Computed values

| Formula | Space group | Case | Method | Remark | Result | lab value |
|---|---|---|---|---|---|---|
| GePPd2Sr | I4mm | - | MACE-MPA-0 (machine-learned potential) | - | B0 78 GPa | - |
| CsF4Ga | P4/mmm | - | PET-MAD-S 1.6 (machine-learned potential) | - | lowest optical phonon frequency at Γ (imaginary shown as negative) 73.42 cm⁻¹ | - |
| SrMgZn2 | R-3m | - | r²SCAN | without LO-TO splitting | highest Γ-point phonon frequency 282 cm⁻¹ | - |
| Ga3In3P4Sb2 | Cm | (001) plane strained biaxially by +1.6% | r²SCAN | - | total energy per atom referenced to zero strain 4.693 meV/atom; mean in-plane normal stress in the tension-positive convention 1.799 GPa | - |
| CoLaY | Immm | - | r²SCAN | - | longest Co–neighbour distance in the first coordination sphere 2.826 Å | - |
| HfN2Sc3Sn2 | P3m1 | - | r²SCAN | - | ρ(300 K) 20.3 uOhm cm | - |
| magnesium ditelluride (MgTe2) | Pnnm | - | HSE | - | calculated smallest direct gap 1.471 eV | - |
| Ag8F6S | R-3 | (10-10) plane strained biaxially by +1% | GGA-PBEsol | - | total energy per atom referenced to zero strain 0.318 meV/atom; mean in-plane normal stress in the tension-positive convention 0.320 GPa | - |
| elemental lithium (Li) | Im-3m | +2.4% [001] uniaxial strain | MEAM (force field) | - | cell volume per atom 21.5 Å^3/atom | unstrained Li (Im-3m): volume 21.05 Å³/atom (20 K, diffraction) |
| CNbTa | P31m | - | GGA-PBEsol | - | N(E) within ~0.2 eV of EF 0.390 states/eV per atom; isotropic shear modulus μ (Hill approximation) 140.9 GPa; VRH Young's modulus 360.3 GPa; c11 454.2 GPa; c12 183.2 GPa; c13 172.2 GPa | - |
| GaGe3ScTe6 | R3m | - | r2SCAN+rVV10 | - | calculated energy band gap 0.00 eV | - |
| Cd5SSe4 | R3m | - | r²SCAN | without LO-TO splitting | highest Γ-point phonon frequency 276 cm⁻¹ | - |
| Mg3Te4Zn | Cm | - | r²SCAN | - | maximum zone-centre phonon frequency ω_max of the modelled cell 284.6 cm⁻¹ | - |
| Al3PdSr | I4mm | +3.38% shear deformation between [001] and [110] | PET-OMat-S (machine-learned potential) | - | total energy per atom referenced to zero strain 2.744 meV/atom; shear stress 1.245 GPa | - |
| AlMn2Pd9 | P-3m1 | - | r2SCAN+rVV10 | - | magnetization M 0.79 μB per atom | - |
| STi3 | Cmcm | - | MACE-MPA-0 (machine-learned potential) | - | cell volume per atom 15.3 Å^3/atom | - |
| KSbTe2 | R-3m | - | HSE | - | calculated energy band gap 1.15 eV | - |
| Au8BaLa2Sr | Immm | - | PET-OMat-S (machine-learned potential) | - | B0 53 GPa | - |
| LiRuZn2 | P4/mmm | - | GGA-PBEsol | doubtful | mean Fermi speed 5.037 10⁵ m/s | - |
| CaAu2Si | R-3m | - | GGA-PBEsol | - | B0 74 GPa | - |
| CuHfY | P4/nmm | - | MACE-MPA-0 (machine-learned potential) | - | B0 74 GPa | - |
| barium disulfide (BaS2) | Immm | (010) plane strained biaxially by +3.6% | MACE-MPA-0+D3(BJ) (machine-learned potential) | without LO-TO splitting | highest Γ-point phonon frequency 460 cm⁻¹ | BaS2 (C2/c): highest zone-centre phonon 474 cm⁻¹ (nanostructure, Raman) |
| AuClCs2 | R3m | - | SCAN+rVV10 | - | calculated smallest direct gap 3.528 eV | - |
| F4H4MgSrZn2 | Cmmm | - | mBEEF | doubtful: it includes the strain energy of another functional's geometry | E_f -1.64 eV/atom | - |
| GaOsSr2 | R3m | - | r²SCAN | doubtful: two programs disagree under PBEsol | c lattice constant 25.03 Å | - |
| Ga7InS2Se6 | P3m1 | +2% [11-20] uniaxial strain | MACE-MPA-0+D3(BJ) (machine-learned potential) | - | total energy per atom referenced to zero strain 2.138 meV/atom; uniaxial normal stress (compression negative) 1.375 GPa | - |
| Cu2S3Si | Cmc2_1 | - | vdW-DF | - | cell volume per atom 19.3 Å^3/atom | - |
| BaFeP2Rh | I-4m2 | +1% [001] uniaxial strain | LDA | - | calculated energy band gap 0.00 eV | - |
| elemental chlorine (Cl) | Cmce | - | HSE06+D3 | - | calculated smallest direct gap 4.358 eV | - |
| carbon dioxide (CO2) | C2 | (001) biaxial strain, ε∥ = -3%, ε⊥ = 0 | r²SCAN | without LO-TO splitting | highest Γ-point phonon frequency 1375 cm⁻¹ | CO2 (alpha-CO2 (cubic), Pa-3): highest zone-centre phonon 2344 cm⁻¹ (film, 65 K, infrared transmission spectroscopy) |
| Al2In3P5 | I-4m2 | - | LDA | - | E_f -0.36 eV/atom | - |
| Al3BP3Sb | P3m1 | at 4 gigapascals | GGA-PBEsol | - | lowest optical phonon frequency at Γ (imaginary shown as negative) 36.56 cm⁻¹ | - |